How well do first-principles methods describe CaAuGe (Pnma)?

Volume
- calculated, r2SCAN meta-GGA: 21.01 Å³/atom
- expt.: 20.76 Å³/atom (diffraction)